DFT results

HISS gives a slab cut parallel to the (11-20) plane of HgI2Mg (ca. 8 Å thick, in the ordered crystal's own setting, outermost I sites occupied by Cl) an E_vac − E_CBM of 2.9 eV. rev-vdW-DF2 predicts that Br3CsPd(010) [No. 12] (10.7 Å slab) (remark: doubtful: it includes the strain energy of another functional's geometry) has a surface energy σ of 0.1 J/m2. MACE-MPA-0+D3(BJ) (machine-learned potential) gives a two-dimensional structure of GaInSe2 [No. 25] (layer count 1) a formation enthalpy of -0.5 eV/atom. r2SCAN gives a neutral Cu vacancy (6-fold site) in MgCu5 [F-43m] (48-atom cell, Cu-rich) an E_f of 0.9 eV. r2SCAN gives C3Ge2S3SiZn3 [No. 157] an electron effective mass m* of 0.34 mₑ. rVV10 predicts that Au substituting for Ta (14-fold site) in Ta2Se [P4/nmm] (1 in 16) has a N(E) within ~0.4 eV of E_F of 0.644 states/eV per atom. PBEsol predicts that Fr2Ni3S4 [No. 69] has a computed lowest direct band-gap energy E_dir of 1.001 eV. r2SCAN gives SiC [Cmc21] a cell volume per atom of 10 Å³/atom. As measured, SiC (Cmc21) has a volume of 10.35 Å³/atom (292 K, diffraction). HSE06 gives a neutral N vacancy in CNTi3Zn [No. 164] (vs. pure elements, 48 atoms/cell) (remark: doubtful: it includes the strain energy of another functional's geometry) an E_f of 4.0 eV. PET-MAD-S 1.6 (machine-learned potential) predicts that a neutral Au vacancy (site 3 of 3) in AgAu4Ge3La2 [No. 115] (vs. pure elements, 30 atoms/cell) has an E_f of 0.4 eV. LDA gives Cd3S2Se2Zn [No. 38] (remark: doubtful: it includes the strain energy of another functional's geometry) a formation enthalpy of -0.5 eV/atom. r2SCAN predicts that neutral interstitial La in As2La2Pd [No. 194] (vs. pure elements, 30 atoms/cell) has an E_f of 2.1 eV. r2SCAN gives a slab cut parallel to the (100) plane of GaSi2Y2 (ca. 8 Å thick, in the ordered crystal's own setting, outermost Y sites occupied by La) a vacuum work function of 2.8 eV. r2SCAN+rVV10 gives MgN5Ti4 [No. 71] a N(E) within ~0.2 eV of E_F of 0.311 states/eV per atom. HSE06 gives a neutral Ge vacancy (next to 2 Ge, 2 Si, 7 Ti and 1 W) in WTi7Si5Ge3 [Pm] (32-atom cell, from the pure elements) (remark: doubtful: it includes the strain energy of another functional's geometry) an E_f of 2.0 eV. HSE06 predicts that Co5Mn6Pt(001) [No. 71] (6.1 Å slab) (remark: doubtful: it includes the strain energy of another functional's geometry) has a surface energy σ of 1.3 J/m2.